- hexagonal GaV₄GeC₂ (P-6m2, #187): PBEsol elastic constant C33 324.9 GPa, elastic constant C44 161.7 GPa, Poisson's ratio (Hill average) 0.234, longitudinal speed of sound in a polycrystal 7.419 km/s, transverse speed of sound in a polycrystal 4.373 km/s, elastic Debye temperature 638.2 K
- anatase titania: r2SCAN+D3(BJ) volume 11 Å³ per atom [measured: volume 11.37 Å³/atom (298 K, diffraction)]
- tetragonal tantalum monoarsenide (I4₁md, #109), P = 8 GPa: PET-OMAD-S (machine-learned potential) bulk modulus 215 GPa
- MgZn3S2Se2 (C2): LDA formation energy -0.9 eV per atom
- cubic RhCa₂ (Fm-3m, #225): SCAN (remark: doubtful: it includes the strain energy of another functional's geometry) formation energy -0.3 eV per atom
- hexagonal TiZrBSe (P-6m2, #187): MACE-MPA-0 (machine-learned potential) (remark: without LO-TO splitting) highest zone-center phonon frequency 417 cm⁻¹
- monoclinic NbTaSc₂O₈ (C2, #5): vdW-DF-cx (remark: doubtful) hole mass (harmonic mean over directions) 2.291 m_e
- monoclinic TiHfSe₂Te₂ (Pm, #6), +1.5% (100) biaxial strain: rVV10 lowest optical phonon at the zone centre (negative if imaginary) 58.09 cm⁻¹